AgZn3GaS5 [P1, No. 1]
functional: r²SCAN
LTC in the direction of easiest heat flow at 300 K from the phonon Boltzmann equation at the r2SCAN level: 5.57 W m⁻¹ K⁻¹

LiZr3In4 [P4/mmm, No. 123]
functional: r²SCAN with the coupling to phonons
Sommerfeld coefficient γ (r2SCAN, SOC-corrected where applicable): 12.28 mJ/(mol K²)

CuAu-ordered Ga0.5Al0.5As [P-4m2, No. 115], temperature: 300, grain: 20
functional: Boltzmann equation in r²SCAN
mean κ_lat at T = 300 K obtained by solving the phonon Boltzmann equation with r2SCAN force constants: 42.99 W m⁻¹ K⁻¹
lattice thermal conductivity along the least conductive direction at 300 K (BTE, r2SCAN): 38.72 W m⁻¹ K⁻¹
ratio of maximum to minimum directional lattice thermal conductivity at 300 K from the Boltzmann transport equation with the r2SCAN functional: 1.17
mean phonon Γ/ω at 300 K (r2SCAN BTE): 0.33 %
fractional contribution of intermode tunnelling to κph at T = 300 K from the phonon Boltzmann equation in r2SCAN: 0.07 %
direction-averaged κL (r2SCAN, 300 K, 20 nm grains): 6.3 W m⁻¹ K⁻¹
expt.: Ga0.5Al0.5As (alloy, F-43m): thermal conductivity 11 W/(m K) (alloy)

Th3N4 [R-3m, No. 166]
functional: r²SCAN+rVV10
compression modulus: 159 GPa

ScPt2Si [Cmcm, No. 63]
functional: r²SCAN, with independent particles
imaginary refractive index k of the film at 365 nm: 2.51
refractive index n of the film at 365 nm: 2.70

Sr3Ga2N4 [Pnna, No. 52]
functional: r²SCAN
crystal density: 5.24 g/cm3
energy relative to the most stable decomposition products: -9 meV atom⁻¹
cohesive energy of the solid: 4.15 eV per atom
expt.: density 5.204 g/cm³ (orthorhombic, X-ray density)

Zr2B [R-3m, No. 166]
functional: r²SCAN
net spin moment: 0.00 μ_B/atom

KNaSO4 [P3m1, No. 156]
functional: r²SCAN+rVV10
G: 24 GPa
Young's modulus of elasticity: 62 GPa

Y2Ge2O7 [P43212]
functional: HSEsol
computed direct gap Eg^dir: 5.91 eV
crystal density: 5.14 g/cm3
energy relative to the most stable decomposition products: 24 meV atom⁻¹

FeVSbO6 [P42nm, No. 102]
functional: HSE06, on the structure from r²SCAN, of the electrons alone, at long wavelengths
refractive index n: 2.334
birefringence: 0.115

ordered Ga0.25Al1.75O3 [R-3, No. 148]
functional: DD-r²SCANH with spin-orbit coupling
computed E_gap: 9.35 eV

PbNiF6 [R-3, No. 148]
functional: r²SCAN+U
crystal density: 5.87 g/cm3
energy relative to the most stable decomposition products: -26 meV atom⁻¹

ErFe4Ge2 [Pnnm, No. 58]
functional: r²SCAN+DMFT at 600 K with a fixed double counting, paramagnetic, with an assumed rate for phonons
ρ(T = 600 K) calculated within DMFT: 182 uOhm cm

Au4Si [I-42m]
functional: r²SCAN
crystal density: 15.03 g/cm3
energy relative to the most stable decomposition products: -15 meV atom⁻¹
cohesive energy of the solid: 3.69 eV per atom
density of states at the Fermi energy: 0.10 per eV per atom

HoFeCoGe2 [I-4m2]
functional: r²SCAN
enthalpy of formation: -0.48 eV per atom

SrY4Se5 [R-3m, No. 166]
functional: r²SCAN
crystal density: 5.56 g/cm3
energy relative to the most stable decomposition products: 9 meV atom⁻¹
cohesive energy of the solid: 5.17 eV per atom
density of states at the Fermi energy: 0.38 per eV per atom

Ag3Sb [Fm-3m, No. 225]
functional: r²SCAN
net spin moment: 0.00 μ_B/atom

Cu9In11Se20(101) [I-4, No. 82]
functional: r²SCAN+rVV10
γ_surf: 0.43 J m-2

B2 CoAl [Pm-3m]
functional: optB88-vdW
V/N: 11.5 Å³ per atom

sphalerite (ZnS), (110) surface plane
functional: r²SCAN+rVV10
ionization potential: 6.31 eV
expt.: ionisation energy 7.5 eV ((110) face, photoemission)

Cd3Se2S [Cc, No. 9]
functional: full matrix elements in PBEsol, on HSE06's bands
electron mobility μe (full matrix elements): 740 cm²/(V s)
full-matrix-element hole mobility: 50 cm²/(V s)

Tm2CuO4 [P21/c, No. 14]
functional: r²SCAN+U
phonon mean free path at 50% cumulative lattice thermal conductivity at 300 K (BTE, r2SCAN+U): 39.3 nm
four-phonon contribution to the total scattering rate of heat-carrying phonons at 300 K (BTE, r2SCAN+U): 5.3 %

DyNbO4 [I41/a]
functional: r²SCAN+rVV10
crystal density: 7.26 g/cm3
energy relative to the most stable decomposition products: -120 meV atom⁻¹

chalcopyrite MgGeP2
functional: strained cells' stresses (r²SCAN)
longitudinal modulus M passed to AMSET: 119 GPa